Simulation summary

beta-pyrochlore RbOs2O6 / r2SCAN / largest atomic moment: 0.66 μB / magnetisation: 0.00 T / size of the spin polarisation at Fermi level: 0.00 % / lead of parallel spins over the best other order: -63 meV per magnetic atom
MgTi2O5 (magnesium dititanate) (C2/c) / Boltzmann equation in r2SCAN+U / share of the lattice thermal conductivity that is tunnelling between modes at 300 K by the Boltzmann equation in r2SCAN+U: 9.30 % / ratio of the best direction's lattice thermal conductivity to the worst's at 300 K by the Boltzmann equation in r2SCAN+U: 1.22 / lattice thermal conductivity in its worst direction at 300 K by the Boltzmann equation in r2SCAN+U: 7.41 W/(m K) / mean width of the phonons, as a share of their frequency, in r2SCAN+U at 300 K: 2.2 % / mean lattice thermal conductivity in r2SCAN+U at 300 K: 7.96 W/(m K)
KCu3Te2 (C2/m), (201) surface / r2SCAN+rVV10 / surface energy: 0.5 J/m2
CdBeTe2 (P-4m2) / r2SCAN+rVV10 / volume: 28 Å³/atom
Mg2Ge2Sb3P (C2) / r2SCAN / lattice thermal conductivity in its best direction at 300 K by the Boltzmann equation in r2SCAN: 8.36 W/(m K)
(112) Cu2Te3 surface (C2/m) / r2SCAN+rVV10 / work function: 5.0 eV
(110) FeAl3Si2 surface (I4cm), spin-restricted / r2SCAN / surface energy: 1.3 J/m2
CaGd4ON4 (I4/m), temperature: 300 / HSE06 (remark: without scattering by spins) / lattice thermal conductivity in its best direction at 300 K by the Boltzmann equation in HSE06: 7.77 W/(m K) / mean lattice thermal conductivity with one isotope of each element at 300 K by the Boltzmann equation in HSE06: 7.38 W/(m K) / lattice thermal conductivity along a at 300 K by the Boltzmann equation in HSE06: 7.10 W/(m K) / lattice thermal conductivity along b at 300 K by the Boltzmann equation in HSE06: 7.10 W/(m K) / lattice thermal conductivity along c at 300 K by the Boltzmann equation in HSE06: 7.77 W/(m K)
SiTeS (P21/c) / HSE06 / computed least direct gap: 2.75 eV
Y2Fe2Ni15 (R-3m) / r2SCAN / largest atomic moment: 2.99 μB / magnetisation: 0.66 T / size of the spin polarisation at Fermi level: 68 % / lead of parallel spins over the best other order: 18 meV per magnetic atom
Zr3RuO (Cmcm) / r2SCAN / mean ε2 of the transitions between bands from 800 to 2500 nm: 37.0 / mean absorption of a small sphere in water from 700 to 1350 nm: 5.0 μm² per μm³ / mean absorption of a small sphere in water from 400 to 700 nm: 13.8 μm² per μm³
LaSiTe3 (P21/c) / r2SCAN / density: 5.56 g/cm³ / energy above competing phases: -3 meV/atom / cohesive energy: 4.10 eV/atom
AgMgGaTe3 (C2221) / r2SCAN+rVV10 / density: 5.19 g/cm³ / energy above competing phases: 15 meV/atom / cohesive energy: 3.12 eV/atom
Ni4Al3Ge (R3) / r2SCAN / width of the hyperbolic range of photon energy: 0.00 eV / chroma C*: 2 / lightness L*: 77 / redness a*: 2 / yellowness b*: 0.0 / least plasma energy over polarisations: 4.02 eV
Ag2CrF8 (P-1) / HSE06 / computed least direct gap: 2.82 eV
Ba5Si8O21 (C2/c) / r2SCAN0 / volume: 16 Å³/atom; vs experiment: volume 15.52 Å³/atom (diffraction)
TlFeF6 (R-3) / r2SCAN / computed band gap: 2.3 eV
Mg2CdZn2Se5 (C2) / r2SCAN / volume: 25 Å³/atom
MgZnSe2 (Pmn21) / ensemble Monte Carlo (on r2SCAN's valleys corrected by HSE06) / mean velocity of electrons over their first 50 nm at 100 kV/cm: 2.57 10⁷ cm/s / drift velocity of electrons at 100 kV/cm: 1.36 10⁷ cm/s
Re7B3 (P63mc) / r2SCAN / volume: 12 Å³/atom
inverse spinel NiFe2O4 (Imma), gap: HSE06, wavelength: 202, period: 105, width: 31, height: 157 / r2SCAN+U with the gap of HSE06, with independent particles / film's refractive index n at 202 nm: 2.06 / film's extinction coefficient k at 202 nm: 1.24
Sb8Se3S9 (P-1) / r2SCAN with independent particles and HSE06's gap, where absorption reaches 1 per μm / photon energy at which absorption reaches 1 per μm: 1.72 eV
TiTaC2 (P4/mmm) / r2SCAN / shear modulus: 229 GPa / Young's modulus: 549 GPa
MgMo2O4 (Fd-3m), temperature: 300, mass of: Mg, mass: 91.2 / Boltzmann equation in r2SCAN+U, with Mg's mass set to 91.2 (remark: without scattering by spins) / lattice thermal conductivity along b at 300 K by the Boltzmann equation in r2SCAN+U, with one element's mass changed: 16.49 W/(m K) / lattice thermal conductivity along c at 300 K by the Boltzmann equation in r2SCAN+U, with one element's mass changed: 18.34 W/(m K)